Calculated properties

When orthorhombic FeCu (space group Cmme) is calculated with r2SCAN, the largest spin moment within a sphere is 2.89 μB. Experimentally, Fe0.5Cu0.5 (alloy, Fm-3m) has an ordered moment of 2.35 μB (for Fe, low-temperature saturation magnetization).

When CaIn8Bi6 (space group R-3) is calculated with r²SCAN+rVV10, the volume is 32.1 Å³ per atom.

We ran r²SCAN+rVV10 on orthorhombic Ba2CdAsP (space group Cmc2_1) and found that its computed least direct gap is 0.83 eV.

We ran r2SCAN on orthorhombic Mg3NiPt2 (space group Cmmm) and found that its mean Bader basin volume (Mg) is 5.2 Å³, its mean Bader basin volume (Ni) is 19.6 Å³ and its mean Bader basin volume (Pt) is 27.2 Å³.